DFT results

rocksalt lead selenide in No. 225, at 8 GPa
functional: PBE
atomic volume: 26.3 Å^3/atom
lab value: PbSe (Fm-3m) at ambient pressure: volume 28.45 Å³/atom (120 K, diffraction)